Computed values

Formula; Space group; Theory; Remark; Magnetization M [Bohr magnetons per atom]; measured
monoclinic C6H8N4S; C2/c; r2SCAN+rVV10; -; 0.00; -
tetragonal Ba3PtO4; P4/mbm; r2SCAN+rVV10; -; 0.00; -
tetragonal SrCo2As2; I4/mmm; r2SCAN; -; 0.00; -
monoclinic LuZnFeO4; P2_1/m; HSE06; -; 0.00; -
cochromite (cobalt chromite); -; r2SCAN+U; -; 0.43; net moment 0.0114 μB/atom (the net moment of a conical spiral, on a single crystal)
triclinic SrCo2(AsO4)2; P-1; r2SCAN+U; -; 0.00; -
triclinic AgGa15Se40; P1; r2SCAN+rVV10; -; 0.00; -
Ru4BeSi3; I4/mmm; r2SCAN; -; 0.00; -
monoclinic ZnRuO4; P2/c; r2SCAN+U; -; 0.00; -
rhombohedral SrCa7Ta12O38; R3; r2SCANh; -; 0.00; -
tetragonal GdSeF; P4/nmm; r2SCAN; -; 0.00; -
monoclinic Ba2ZnO3; C2/c; HSE06; -; 0.00; -
HgZnSiS4; I-4; r2SCAN; -; 0.00; -
monoclinic NaCu7Ga8O16; C2/m; r2SCANh; -; 0.00; -
Fe5Cr(PO4)6; P1; r2SCAN+U; -; 0.00; -
Hg3ZnTe4; I-42m; r2SCAN+rVV10; -; 0.00; -
orthorhombic Nd3Mg4Ga4; Immm; r2SCAN; 4f moments left out; 0.00; -
orthorhombic TcAl2; Cmcm; r2SCAN; -; 0.00; -
monoclinic Mg5CdO6; C2/m; r2SCAN+rVV10; -; 0.00; -
CdI2-type hafnium disulphide; -; optB86b-vdW; -; 0.00; -
rhombohedral NiSb15Si16Te48; R3; r2SCAN+rVV10; the magnetic order is undecided; 0.03; -
L12 Fe3Ge; -; r2SCAN; -; 1.95; saturation moment per atom 1.65 μB (cubic)
trigonal Sc35IrSb18P18; P3m1; r2SCAN; -; 0.00; -
HfSe; P-6m2; r2SCAN; -; 0.00; -